PBEsol predicts that magnesium germanium nitride (P3m1, no. 156) has a cell volume per atom of 12.0 A^3/atom.

PBEsol gives HfSnO4 (P-4m2) (remark: doubtful: it includes the strain energy of another functional's geometry) a formation enthalpy of -2.56 eV atom⁻¹.

LAK predicts that Heusler TiCo2Sn (Fm-3m, no. 225) (at 3 GPa) has an average Fermi velocity of 4.530 10⁵ m/s and a maximum site-projected spin moment of 1.377 Bohr magnetons. Experiment gives TiCo2Sn (Fm-3m) at ambient pressure an ordered moment of 1.03 μB (for Co, Moment per Co).

PBE+D3 predicts that Ga2Al2PSb3 (Pm, no. 6) (+0.75% biaxial strain parallel to (001)) has an energy difference ΔE with respect to the unstrained lattice of 0.932 meV atom⁻¹ and a mean biaxial stress (tension positive) of 0.873 GPa.